Simulation summary

Formula & Space group & System & Theory & net magnetic moment μ [μB per atom] & measured \\
\hline
FePt (iron platinum) & Pm$\bar{3}$m & lattice fixed to that of FeCo & GGA-PBEsol & 1.19 & unstrained FePt (P4/mmm): saturation moment per atom = 1.7 μB (magnetization) \\